[PBE] Sc2AlGaO6 (R3), +3.6% biaxial strain in the (0001) plane: mean electron mass = 0.60 m_e
[LDA] W2SSe3, sheet (remark: doubtful): electron affinity = 3.62 eV
[SevenNet-0 (machine-learned potential)] CoMnNiPt (Pmmm), ε_biax = +3% in the (001) plane: volume = 12.9 Å³/atom
[GW (G0W0 from LDA)] MgO2Zn (P3m1), ε_biax = +3% in the (11-20) plane: calculated band gap = 3.58 eV; vs measured: MgO2Zn (alloy, P63mc): band gap = 4.5 eV (film)
[PBE] KLaO6Ti2 (Amm2): energy of formation = -3.05 eV/atom
[PBEsol] N8TaV7 (Fmm2): density of states within about 0.4 eV of the Fermi level = 0.189 states/eV per atom
[HSE06@PBE] GaIn3Se4 (P3m1): calculated band gap = 0.95 eV
[r²SCAN+rVV10] Hf2S3Te (P3m1) (remark: doubtful: it includes the strain energy of another functional's geometry): energy of formation = -1.63 eV/atom